{"formula": "SrW₆O₁₈", "sg": "P6/mmm, No. 191", "xc": "PET-MAD-S 1.6 (machine-learned potential)", "volume [Å3/atom]": 14.4}
{"formula": "ordered Cd₀.₂Zn₀.₈O", "sg": "I4̄m2, No. 119", "xc": "AM05", "volume [Å3/atom]": 12.6}
{"formula": "LiPbH3", "sg": "Pm-3m", "xc": "DFT-PBE", "bulk modulus [GPa]": 46}
{"formula": "MnMoN2", "sg": "P-6m2", "case": "on the lattice of WMoN2", "xc": "PW91", "magnetization M [μ_B/atom]": 0.98}
{"formula": "TaWSe₄", "sg": "P6̄m2, No. 187", "case": "biaxially strained by +1% in the (0001) plane", "xc": "DFT-PBE", "theoretical Eg [eV]": 0.00}
{"formula": "PtFe", "sg": "Pm-3m", "xc": "EAM (force field)", "remark": "not the ground state", "Hill shear modulus [GPa]": 66.64, "Hill-averaged Young's modulus [GPa]": 183.4, "C11 [GPa]": 291.3, "C12 [GPa]": 223.3, "C44 [GPa]": 104.3, "Poisson's ratio (Voigt–Reuss–Hill average)": 0.376, "measured": "PtFe (P4/mmm): shear modulus 90.5 GPa (293 K, electromagnetic acoustic resonance), Young's modulus 237.2 GPa (293 K, electromagnetic acoustic resonance), Poisson's ratio 0.31 (293 K, electromagnetic acoustic resonance)"}
{"formula": "LuLaRu₆Si₄", "sg": "P6/mmm, No. 191", "case": "under 4.5 GPa pressure", "xc": "DFT-PBE", "theoretical Eg [eV]": 0.00}
{"formula": "ScGe2SbTe5", "sg": "P3m1", "case": "at 4 GPa", "xc": "rev-vdW-DF2", "volume [Å3/atom]": 27.0}
{"formula": "Y₄Sb₂Te₃", "sg": "P4̄3m, No. 215", "case": "under 8 GPa pressure", "xc": "DFT-r2SCAN", "lattice constant a [Å]": 6.731, "ρ [g/cm3]": 5.348, "average nearest-neighbour interatomic distance [Å]": 2.901, "shortest center-to-vertex distance in the Sb coordination polyhedron [Å]": 2.875, "maximum first-shell bond length around antimony [Å]": 2.954, "ΔV/V0 [%]": -17.62}
{"formula": "HfSi₃O₈", "sg": "P4̄m2, No. 115", "case": "under 12 GPa pressure", "xc": "HSE06@PBE", "theoretical Eg [eV]": 5.98}
{"formula": "gallium oxide (Ga₂O₃)", "sg": "P3₁21, No. 152", "xc": "DFT-PBEsol", "volume [Å3/atom]": 13.3, "measured": "Ga2O3 (C2/m): volume 10.44 Å³/atom (273 K, diffraction)"}
{"formula": "AlB2N3", "sg": "Cmcm", "case": "at 4 GPa", "xc": "rev-vdW-DF2", "maximum first-shell bond length around aluminum [Å]": 1.816, "ΔV/V0 [%]": -8.271}